First-principles data

## GeSiC2 in R3m, rhombohedral, biaxial ε_∥ = +2%, (0001) plane
optB88-vdW results
volume: 12 Å³ per atom

## TiN, +1.6% [111] uniaxial strain
DFT (PBEsol) results
volume: 9 Å³ per atom
measured: unstrained TiN (Fm-3m): volume = 9.49 Å³/atom (diffraction)

## AlAs, +1.5% [001] uniaxial strain
DFT (PBEsol) results
volume: 23 Å³ per atom
measured: unstrained AlAs (F-43m): volume = 22.67 Å³/atom (diffraction)

## InTe in Fm-3m
CHGNet 0.3.0 (machine-learned potential) results
volume: 31 Å³ per atom
measured: volume = 29.22 Å³/atom (diffraction)

## CsCl-type ZrRu
DFT-LDA results
volume: 16 Å³ per atom
measured: volume = 17.21 Å³/atom (diffraction)

## PbFBr in P4/nmm, tetragonal
PET-OMAD-S (machine-learned potential) results
volume: 22 Å³ per atom
measured: volume = 22.10 Å³/atom (diffraction)

## wurtzite ZnSe in P63mc, at 1 GPa
DFT (PBE) results
volume: 23 Å³ per atom
measured: ZnSe (P63mc) at ambient pressure: volume = 22.39 Å³/atom (diffraction)

## wurtzite ZnS in P6_3mc, hexagonal, at p = 10 GPa
DFT-LDA results
volume: 17 Å³ per atom
measured: ZnS (P63mc) at ambient pressure: volume = 19.81 Å³/atom (diffraction)

## zinc-blende PbS
PET-OMAD-S (machine-learned potential) results
volume: 35 Å³ per atom
measured: PbS (Fm-3m): volume = 26.15 Å³/atom (diffraction)

## ScAlN2 in P4/mmm, tetragonal, -1% [110] uniaxial strain
DFT (PBEsol) results
volume: 10 Å³ per atom

## WSiC2 in P6_3mc, hexagonal
r2SCAN meta-GGA results
volume: 12 Å³ per atom

## BaHgO2 in R-3m
vdW-DF-C09 results
volume: 23 Å³ per atom
measured: BaHgO2 (P6322): volume = 20.59 Å³/atom (diffraction)

## Ba2SrHg3 in P-3m1, trigonal
PET-OMAD-S (machine-learned potential) results
volume: 33 Å³ per atom

## rock-salt LaP in Fm-3m, cubic, -1.5% [001] uniaxial strain
r2SCAN meta-GGA results
volume: 28 Å³ per atom
measured: unstrained LaP (Fm-3m): volume = 27.34 Å³/atom (diffraction)

## Al4Sb3P in P-43m, cubic
DFT-LDA results
volume: 26 Å³ per atom

## MgZn in Pmma, orthorhombic
r2SCAN meta-GGA results
volume: 17 Å³ per atom